First-principles data

With GGA-PBE, we obtain for LiHo4Fe4Cu3 (P63mc) a volume of 18.0 Å³ per atom. With GGA-PBEsol, we obtain for orthorhombic Zr2LaNaO6 (Pmma) (Pmma ordered phase, 67% dissimilar pairs) a volume of 13.4 Å³ per atom. Calculations on CdAl3 (P-6m2) with PET-MAD-S 1.6 (machine-learned potential) yield a volume of 17.6 Å³ per atom. With MACE-MPA-0 (machine-learned potential), we obtain for In3Te2S (I4/mmm) (at 1.5 GPa) a volume of 27.9 Å³ per atom. Calculations on TiSi2-type titanium digermanide ((001) biaxial strain, ε = -0.75%) with GGA-PBEsol yield a volume of 15.3 Å³ per atom. In the lab, unstrained TiGe2 (Fddd) shows a volume of 15.97 Å³/atom (diffraction). Calculations on monoclinic VTiSi4 (P2_1/m) with GGA-PBEsol yield a volume of 13.3 Å³ per atom. With Tersoff (force field), we obtain for 4H-SiC (P63mc) (-2.4% biaxial strain in the (0001) plane) a volume of 9.9 Å³ per atom. As measured, unstrained SiC (24-layer polytype, R3m) has a volume of 10.37 Å³/atom (diffraction). With PBE+D3(BJ), we obtain for rhombohedral NiO2 (nickel(IV) oxide) (R-3m) (R-3m before relaxation) a volume of 10.9 Å³ per atom.